MnCoRuGe (No. 216) by DFT (r2SCAN) (remark: the magnetic order is undecided) -> magnetic moment 0.00 Bohr magnetons per atom [experimental value: MnCoRuGe (alloy, Fm-3m): saturation moment per atom = 1.025 μB (5 K, VSM magnetisation isotherm up to 40 kOe)]
Lu2RhCl2 (No. 164) by r²SCAN+rVV10 -> density ρ 7.49 g cm⁻³, energy relative to the most stable decomposition products 139 meV/atom, cohesive energy (E_coh) 5.20 eV atom⁻¹, density of states at the Fermi level 0.44 per eV per atom